Formula	Space group	Case	Functional	Result	experimental value
Zn8S5Se3	P3m1	+1% biaxial strain in the (0001) plane	PET-OMat-S+D3(BJ) (machine-learned potential)	strain energy 1.857 meV atom⁻¹; average in-plane stress (tensile positive) 1.414 GPa	-
α-Cs3Sb2Cl9	P321	at 6 GPa	rev-vdW-DF2	computed energy gap 1.8 eV	Cs3Sb2Cl9 (P321) at ambient pressure: optical gap = 2.86 eV (single crystal, 295 K, UV-vis absorption edge)